First-principles data

At the HSEsol+SOC level, As2Sc3Zr (P-4m2) (at the lattice parameters of Sc3ZrSb2) shows a theoretical band gap of 0.00 eV. According to r2SCAN+D3(BJ), S2V (R-3m) ((0001) plane strained biaxially by +1.6%) has a volume of 17.7 Å³ per atom. At the HSE06 level, ordered Hf0.5Ti0.5Au (P4mm) shows a lowest optical phonon at the zone centre (negative if imaginary) of 101.0 cm⁻¹. At the r²SCAN level, Ag2AlGaO4 (Pnnm) (remark: doubtful) shows a mean lattice thermal conductivity at 300 K of 22.00 W/(m K) and a mean lattice thermal conductivity at 300 K with a single isotope of each element of 22.34 W/(m K). According to PBEsol, Cd2Zn4SeS5 (P1) (+2% uniaxial strain along [001]) has a volume of 21.5 Å³ per atom. According to SevenNet-l3i5 (machine-learned potential), Pb5Sn3 (R3m) has a lowest optical phonon at the zone centre (negative if imaginary) of 12.42 cm⁻¹. At the HISS level, Gd2Ni2GeSi (P-6m2) shows a theoretical band gap of 0.00 eV. According to MACE-MPA-0 (machine-learned potential), As2B2In3P3 (Imm2) has a shear modulus (Hill average) of 25.13 GPa, a Young's modulus (Hill average) of 67.54 GPa, a Poisson's ratio (Hill average) of 0.344, a Vickers hardness (empirical estimate) of 3.795 GPa, a longitudinal speed of sound in a polycrystal of 4.676 km/s and a transverse speed of sound in a polycrystal of 2.282 km/s. According to rev-vdW-DF2, AuInNiPd (Pmmm) ((001) plane strained biaxially by -3%) has a volume of 15.3 Å³ per atom. At the r2SCAN+SOC level, M-type LuTaO4 (C2/c) (-1.6% biaxial strain in the (001) plane) shows an energy relative to the unstrained cell of 5.260 meV/atom and a mean in-plane stress, positive in tension of -4.580 GPa. At the HSE06 level, SiO2 (C2) shows a theoretical smallest direct gap of 7.463 eV. In experiments on SiO2 (P42/mnm), the optical gap is 8.75 eV (single crystal, 290 K, optical absorption threshold). At the PBEsol level, YRu2B2 (I4/mmm) shows a lowest optical phonon at the zone centre (negative if imaginary) of 110.0 cm⁻¹.